{"compound": "ZrNi₆Si₆", "space_group": "P6/mmm, no. 191", "system": "+0.75% uniaxial strain along [0001]", "method": "DFT-r2SCAN", "cell volume per atom [Å³/atom]": 12.1}
{"compound": "Bi3SbS6", "space_group": "R3m", "method": "HSEsol", "calculated band gap E_g [eV]": 0.84}
{"compound": "cubic ZrO2", "space_group": "Fm-3m", "method": "DFT (LDA)", "cell volume per atom [Å³/atom]": 10.6, "experimental value": "volume 10.99 Å³/atom (diffraction)"}
{"compound": "NaCa₂V₃O₁₀", "space_group": "P4/mmm, no. 123", "method": "DFT-r2SCAN", "formation enthalpy [eV/atom]": -2.70}